Benchmark for GdAuAl4Ge2 (R-3m)

Lattice constant c
- calculated, PBEsol: 30.79 Å
- measured: 30.994 Å

Lattice constant a
- calculated, PBEsol: 4.204 Å
- measured: 4.212 Å